Calculations on Pt2P3N [P21] with HSE yield a calculated band gap of 0.71 eV.
Calculations on TiSiC2 [R3m] with LDA yield a volume of 11.3 Å³ per atom.
Calculations on SnGeSi6 [Pmm2] (applied [010]–[001] shear of +3%) with GGA-PBEsol yield a lowest optical phonon at the zone centre (negative if imaginary) of 68.16 cm⁻¹.
With SOGGA, we obtain for LiInS2 [P3m1] a lowest optical phonon at the zone centre (negative if imaginary) of 111.4 cm⁻¹, a mean electronic relative permittivity of 5.950, a long-wavelength refractive index (mean over directions) of 2.439 and a birefringence (extraordinary less ordinary index) of -0.355. As measured, LiInS2 (Pna21) has a refractive index of 2.1115 (single crystal, at 1600 nm, least principal value, as-grown).
Calculations on Zn2HgGe3As6 [C2] with SevenNet-0 (machine-learned potential) (remark: without LO-TO splitting) yield a highest zone-center phonon of 239 cm⁻¹.
With GGA-PBEsol, we obtain for In2AlGaTe3Se [Cm] a shear modulus (Hill average) of 12.82 GPa, a Young's modulus (Hill average) of 32.55 GPa, a highest zone-centre vibration of the computed cell of 357.2 cm⁻¹, an energy of mixing from In2AlGaSe4 and In2AlGaTe4 in the Cm structure of -0.999 meV/atom, a Poisson's ratio (Hill average) of 0.269 and a longitudinal speed of sound in a polycrystal of 2.663 km/s.
Calculations on TiZr2S3Se3 [P3m1] with r²SCAN+D3(BJ) yield a formation energy of -1.61 eV per atom.
With r²SCAN, we obtain for Mg2SnGeAs4 [I-4] a volume of 26.1 Å³ per atom.
With GGA-PBEsol, we obtain for FeAuF6 [R-3] (under biaxial strain of +0.8% in the (10-10) plane) a largest spin moment on one atom of 3.474 μB, an energy relative to the unstrained cell of 0.284 meV/atom and a mean in-plane stress, positive in tension of 0.388 GPa.
With HSE, we obtain for Pb2SbI [R-3m] a formation energy of -0.34 eV per atom.
Calculations on YAuOSe [P4/nmm] with revPBE0 yield a calculated smallest direct gap of 2.095 eV.
With r²SCAN, we obtain for AgMg2AlTe4 [I-42m] (at p = 1.5 GPa) a volume of 31.2 Å³ per atom.
With rVV10, we obtain for RhO2F6 [P-1] (at p = 8 GPa) a volume of 10.8 Å³ per atom. In experiments on RhO2F6 (P-1) at ambient pressure, the volume is 12.90 Å³/atom (diffraction).
Calculations on purple plague (AuAl2) [Fm-3m] (-1% biaxial strain in the (111) plane) with GGA-PBEsol yield a volume of 17.9 Å³ per atom. Experimentally, unstrained AuAl2 (Fm-3m) has a volume of 18.00 Å³/atom (diffraction).
Calculations on Co2FeSn [P4/mmm] with r²SCAN yield a lowest optical phonon at the zone centre (negative if imaginary) of 127.2 cm⁻¹.
Calculations on brookite (TiO2) (uniaxial [001] strain of +0.8%) with r²SCAN yield a lattice constant a of 5.124 Å, a lattice constant b of 9.161 Å, a lattice constant c of 5.498 Å, a density of 4.111 g/cm³, a mean distance to the nearest neighbour of 1.877 Å and a shortest distance from O to its first shell of neighbours of 1.858 Å. Measurements on TiO2 (oP24, Pbca) find a = 9.19 Å (on the paper's own axes). Measurements on unstrained TiO2 (brookite, Pbca) find a density of 4 g/cm³.